DFT results

vdW-DF-cx gives ordered Mg₀.₅Zn₀.₅O (P3m1, trigonal) a cell volume per atom of 12.1 Å3/atom. HSE06 predicts that CsGeO6I (P312) has a cell volume per atom of 16.8 Å3/atom. GFN1-xTB (tight binding) gives rhombohedral graphite (carbon) (-0.8% biaxial strain in the (0001) plane) a cell volume per atom of 8.4 Å3/atom. In experiments on unstrained C (R-3m), the volume is 8.74 Å³/atom (diffraction). r2SCAN gives Ag4Sn (I4/m) a cell volume per atom of 18.5 Å3/atom.